{"formula": "Ca3VN3", "sg": "Cmcm", "xc": "hybrid DFT (HSE06)", "calculated minimum vertical gap between the valence and conduction bands [eV]": 1.88}
{"formula": "molybdenum oxide trifluoride", "sg": "P21/c", "xc": "hybrid DFT (HSE06)", "calculated minimum vertical gap between the valence and conduction bands [eV]": 3.33, "calculated energy gap including spin-orbit interaction [eV]": 3.28}
{"formula": "stannite copper magnesium tin sulfide", "experiment": "band gap 1.6 eV", "xc": "hybrid DFT (HSE06)", "calculated minimum vertical gap between the valence and conduction bands [eV]": 1.48, "calculated energy gap including spin-orbit interaction [eV]": 1.47}
{"formula": "HfTa3C2", "sg": "P-3m1", "xc": "DFT (r2SCAN)", "avg. imaginary dielectric constant from band-to-band transitions (800–2500 nm)": 36.7, "mean absorption cross section per unit volume of a small sphere in water at wavelengths from 700 to 1350 nm [μm² per μm³]": 5.47, "mean absorption cross section per unit volume of a small sphere in water at wavelengths from 400 to 700 nm [μm² per μm³]": 13.6}
{"formula": "CuMg2InSe4", "sg": "I-42m", "xc": "DFT (r2SCAN)", "modulus of rigidity [GPa]": 20, "elastic modulus (E) [GPa]": 53}
{"formula": "CuSbS3", "sg": "R-3", "xc": "r²SCAN+D4", "magnetic moment per atom [μB/atom]": 0.00}
{"formula": "Fe2Co3Ga", "sg": "P-3m1", "xc": "DFT (PBEsol)", "calculated E_gap [eV]": 0.00}
{"formula": "KAg2AsO4", "sg": "I-42m", "experiment": "volume 15.42 Å³/atom (293 K, diffraction)", "xc": "DFT (r2SCAN)", "cell volume per atom [Å³ per atom]": 15.3}